Calculated properties

Crystal & Space group & Case & Theory & Remark & Atomic volume [Å^3/atom] & expt. \\
\hline
AuFrS & Cmcm, #63 & - & GGA-PBEsol & - & 34.2 & - \\
AgSnSr2 & C2, #5 & - & MACE-MPA-0 (machine-learned potential) & doubtful: it relaxed to a cell whose proportions differ from the given one's by over 8% & 34.3 & - \\
HfTaAg & P4/nmm & - & r²SCAN & - & 18.8 & - \\
AlCl6Cs2K & Fm-3m, #225 & - & r2SCAN0 & - & 29.8 & - \\
Hf2N3Na & P-3m1, #164 & +1% (0001) biaxial strain & GGA-PBEsol & - & 12.7 & - \\
wurtzite cadmium selenide & - & +0.8% (11-20) biaxial strain & Stillinger-Weber (force field) & - & 28.0 & unstrained CdSe (P63mc): volume = 28.05 Å³/atom (diffraction) \\
ordered ZrS0.5SeTe0.5 & Pm, #6 & under uniaxial strain of +0.8% in the [001] direction & r2SCAN+D3(BJ) & - & 26.8 & - \\
Ta3In & Pm-3n & - & SCAN+rVV10 & - & 18.1 & - \\
Mo2PbSn3 & Fmm2, #42 & - & HSEsol & - & 20.4 & - \\
Sr3Ca2Bi2O2 & P-4m2 & - & r²SCAN & - & 27.1 & - \\
Ge5SSe2Te2 & R3m & +1% biaxial strain in the (0001) plane & r²SCAN & - & 25.0 & - \\
Fe2InMn & Fm-3m, #225 & - & HSE & not the ground state & 16.0 & - \\
NiSn2 & Fm-3m, #225 & - & AM05 & - & 19.8 & - \\
AgAuK2Te2 & P-6m2, #187 & - & GGA-PBEsol & - & 30.8 & - \\
ordered CdS0.6Te0.4 & R3m, #160 & - & Stillinger-Weber (force field) & - & 28.2 & - \\
AuCaPd & Imma, #74 & - & GGA-PBEsol & - & 19.4 & - \\
GaIrMgZr & F-43m, #216 & - & PET-OMAD-S (machine-learned potential) & - & 16.3 & - \\
Cl4GaMoO & C2, #5 & - & rVV10 & - & 22.9 & - \\
Pt3Cd2Cu & P-3m1 & - & HISS & - & 15.9 & - \\
Au2AgIn2Sn & P-4m2 & -1.5% biaxial strain in the (001) plane & r²SCAN & - & 23.0 & - \\
Ag3Fe3O4 & R-3m, #166 & - & PET-OMat-S (machine-learned potential) & not the ground state & 17.5 & - \\
CMo2Si & Imm2, #44 & - & HSE03 & - & 11.8 & - \\
NiPRu & F-43m, #216 & - & r²SCAN & - & 12.7 & - \\
NiRh2Zn4 & I4/mmm, #139 & - & GGA-PBEsol & - & 14.0 & - \\